Computed values

When SbSiTe3 (R-3, rhombohedral) is calculated with HSE06, the calculated band gap is 1.06 eV. In the lab, it shows a band gap of 0.6 eV (powder, optical absorption edge).

We ran r²SCAN+rVV10 on the (001) facet of Hg8Zn3ReTe12 (P1, triclinic) and found that its surface energy σ is 0.32 J m-2.